Simulation summary

Compound, Symmetry, System, Theory, Remark, Theoretical VBM–CBM gap [eV], observed
monoclinic Al5As2Sb3, Cm, -, vdW-DF2, -, 1.11, -
marcasite-type NiSe2, Pnnm, -, HSE06, -, 0.00, -
Ba2Se3, I41md, "(110) surface, 10.7 Å film", rev-vdW-DF2, -, 1.11, -
Ag3AsS4, Pmn21, "(100) surface, 3.9 Å film", HSE06, -, 2.67, -
monoclinic Mg3Hg2SeTe4, Cm, -, HSE06, -, 1.15, -
monoclinic CuBiO3(001), P2_1/c, 4.2-Å-thick slab, HSE06, -, 1.93, -
orthorhombic Ti2NbAl3(100), Cmmm, 9.9-Å-thick slab, HSE06, -, 0.00, -
orthorhombic Cu2SnTe3(100), Imm2, 8.6-Å-thick slab, HSE06, -, 0.00, -
orthorhombic ScPdIn2(001), Cmcm, 7.3-Å-thick slab, HSE06, -, 0.00, -
Mg3Pd, P63/mmc, "(11-20) surface, 9.2 Å film", HSE06, -, 0.00, -
tetragonal RuPt, P4/mmm, -, r2SCAN-L, -, 0.00, -
tetragonal Nb5Ir4Pd(101), P4/mmm, 8.4-Å-thick slab, HSE06, -, 0.00, -
cubic Tl2ReCl6, Fm-3m, -, HISS, not the ground state, 3.53, -
rhombohedral SrTl2O2, R-3m, "sheet, 1 monolayer", r2SCAN+D3(BJ), -, 2.67, -
rhombohedral In3Se(11-20), R-3m, 7.8-Å-thick slab, PBEsol, -, 0.00, -
alpha-Ti, P63/mmc, "(10-11) surface, 19.8 Å film", WC, -, 0.00, "bulk Ti (P63/mmc): band gap = 0 eV (a metal, no gap)"